With PET-OMat-S (machine-learned potential), we obtain for Sc3RuAg2 (P4/mmm) (+2% uniaxial deformation along [001], cell otherwise fixed) an E_strain of 2.692 meV atom⁻¹ and a σ_uniaxial (tensile > 0) of 2.193 GPa. Calculations on CsKPb2O3 (C2) with r2SCAN yield a calculated band gap of 2.13 eV. With r2SCAN, we obtain for ordered GaP0.6Sb0.4 (R3m) (+1% equibiaxial strain in (11-20)) a lattice strain perpendicular to the (11-20) planes of -0.600 %. With PBE0-1/3, we obtain for Ba2ZrSnO6 (Fm-3m) a calculated Eg (direct) of 7.488 eV. Experiment gives BaZr0.5Sn0.5O3 (alloy, Pm-3m) a band gap of 4.2 eV (UV-vis diffuse reflectance at room temperature). With PBEsol, we obtain for MgSc2Ni (P4/mmm) an E_form of -0.28 eV per atom. With r²SCAN+D3(BJ), we obtain for YCuSTe (R-3m) a calculated Eg (direct) of 1.579 eV. Calculations on Ti2Rh2Co3Ni (Fmmm) (+2.4% uniaxial deformation along [001], cell otherwise fixed) with PBEsol (remark: without LO-TO splitting) yield a highest optical phonon frequency at Γ of 277 1/cm. With PBEsol, we obtain for Ag2AlSn (P4/mmm) (remark: doubtful) an average vF of 10.88 10⁵ m/s. Calculations on β-HgS (F-43m) with PBEsol yield a Γ-point frequency of the computational cell's topmost phonon branch of 270.9 1/cm. Calculations on BaSr3CaTe5 (Cm) with PBEsol yield a volume of 36.2 A^3/atom. Calculations on Ti2Ru3RhAl2 (P4/mmm) with HSE06 yield a calculated band gap of 0.00 eV. With rev-vdW-DF2, we obtain for Au2ZnGe (Fm-3m) (remark: without LO-TO splitting) a highest optical phonon frequency at Γ of 107 1/cm. Calculations on B33 NiTi (Cmcm) with WC yield a calculated band gap of 0.00 eV. When NiTi (austenite, Pm-3m) is measured, the band gap is 0 eV (metallic, no gap). With HSE06, we obtain for Sr6Pb2SO (Fm-3m) a volume of 31.7 A^3/atom. Calculations on α-O (C2/m) (pressure: 3 GPa) with r²SCAN+D3(BJ) yield a volume of 13.0 A^3/atom. Calculations on ScIrCoGa (F-43m) with WC yield a volume of 14.0 A^3/atom. Calculations on 1T-NbSe2 (uniaxial strain ∥ [1-100]: +1.5%) with vdW-DF-cx yield a calculated band gap of 0.00 eV. When unstrained NbSe2 (2H, P63/mmc) is measured, the band gap is 0 eV (a metal, no gap). With PET-MAD-S 1.6 (machine-learned potential), we obtain for Zr3VN2 (Amm2) (remark: without LO-TO splitting) a highest optical phonon frequency at Γ of 548 1/cm. With PBEsol, we obtain for Rh3CuAl4 (P4/mmm) an E_form of -0.88 eV per atom. Calculations on MgYIr2Ga2 (P-3m1) (+1% equibiaxial strain in (0001)) with r²SCAN+D3(BJ)-ATM+SOC yield a calculated band gap of 0.00 eV. With PBEsol, we obtain for AgSO4 (P-1) (biaxially strained by +3% in the (010) plane, cell otherwise fixed) an average DOS within approximately ±0.4 eV of the Fermi level of 0.314 states/eV per atom, an E_strain of 4.072 meV atom⁻¹ and an avg. in-plane stress (+ = tension) of 1.442 GPa. With AM05+U+SOC, we obtain for CaCoS2O8 (C2/m) a maximum site-projected spin moment of 2.772 Bohr magnetons and a maximum on-site orbital magnetic moment (absolute value) of 0.170 Bohr magnetons. With TM, we obtain for Sc2PBi (P63/mmc) (pressure: 1.5 GPa) a volume of 21.6 A^3/atom. With MN12-SX, we obtain for r-BN (R3m) (at 1 GPa) a calculated Eg (direct) of 6.317 eV. In experiments on BN (hexagonal (layered), P63/mmc), the smallest direct gap is 6.42 eV (film, 300 K, photocurrent excitation spectroscopy).